| Formula | Symmetry | System | Theory | Result | lab value |
|---|---|---|---|---|---|
| pyrite-type SnO2 | Pa-3 | (001) surface, 7.7 Å film | RPBE | EA 6.21 eV | SnO2 (P42/mnm): electron affinity = 4.8 eV |
| In5P3Sb2 | Imm2 | (100) surface, 8.6 Å film | r2SCAN | specific surface energy 0.54 J/m2 | - |
| Al4Cu5Ir | C2/m | - | PET-OMat-S (machine-learned potential) | K0 121 GPa | - |
| rock-salt YN (001) surface | Fm-3m | 9.8 Å slab | HSE06@PBE | calculated E_gap 1.40 eV | bulk YN (Fm-3m): band gap = 1.5 eV |
| TaTiN | Cmmm | - | PBE | unit-cell edge length a 7.009 angstrom; unit-cell parameter b 7.248 angstrom; lattice constant c 3.073 angstrom; D_calc 10.33 g cm⁻³; average nearest-neighbor distance ⟨dNN⟩ 2.083 angstrom; min. internuclear distance 2.074 angstrom | - |
| MgCuO2 | Pmn21 | (100) surface, 8.3 Å film | PBE | net magnetic moment μ 0.05 Bohr magnetons per atom | - |
| Al2GaN3 (11-20) surface | P-3m1 | 5.8 Å slab | r2SCAN | average nearest-neighbor distance ⟨dNN⟩ 1.908 angstrom; slab thickness between the outermost nuclei 4.296 angstrom; min. internuclear distance 1.884 angstrom | - |
| Ga2AlAs3 | Imm2 | (010) surface, 18.1 Å film | PBE+rVV10L | EA 4.25 eV | - |
| MgZnO2 | R-3m | - | HSE06 | calculated width of the largest electronic gap close to EF 4.416 eV; calculated gap between the highest occupied and lowest unoccupied levels 4.416 eV | Mg0.5Zn0.5O (alloy): band gap = 4.5 eV (film) |
| ilmenite-type MgGeO3 | - | - | PBE | mean atomic volume 10.1 Å3/atom | volume = 9.67 Å³/atom (diffraction) |
| Ti2SrBaO6 | Fm-3m | - | r2SCAN | E_f -3.45 eV per atom | - |
| Hf3CN2 | Immm | - | PBE | mean bond length at the C site for 6-fold coordination 2.273 angstrom | - |